Simulation summary

- TlPdYO4 (I4mm), at the lattice parameters of YPdInO4: RPBE (remark: doubtful) density of states within about 0.2 eV of the Fermi energy 0.082 states/eV per atom
- hcp Co, under biaxial strain of -0.8% in the (0001) plane: PW91 density of states within about 0.2 eV of the Fermi energy 0.909 states/eV per atom, spin polarization near EF -64.92 %, maximum local spin moment 1.560 Bohr magnetons, strain energy per atom 2.147 meV atom⁻¹, average in-plane normal stress (+ tensile, − compressive) -4.018 GPa; vs observed: unstrained Co (P63/mmc): ordered moment = 1.71 μB (powder, for Co)
- PtY (Pnma), at the lattice parameters of YNi: PBE density of states within about 0.2 eV of the Fermi energy 0.565 states/eV per atom
- PbCdMnFe (P4mm), under 3 GPa pressure: PBEsol density of states within about 0.2 eV of the Fermi energy 0.871 states/eV per atom, average vF 2.705 10⁵ m/s, spin polarization near EF -58.97 %, maximum local spin moment 3.424 Bohr magnetons
- AgNi2Sn (Fm-3m): revPBE density of states within about 0.2 eV of the Fermi energy 0.630 states/eV per atom, average vF 5.602 10⁵ m/s
- BiGa3Hg3Li (P4mm): WC density of states within about 0.2 eV of the Fermi energy 0.348 states/eV per atom
- MoPtSi (F-43m): r2SCAN density of states within about 0.2 eV of the Fermi energy 1.251 states/eV per atom, average vF 2.466 10⁵ m/s
- kappa-AlCo3C, +3% shear, axes [110] and [001]: PBEsol (remark: doubtful) density of states within about 0.2 eV of the Fermi energy 0.496 states/eV per atom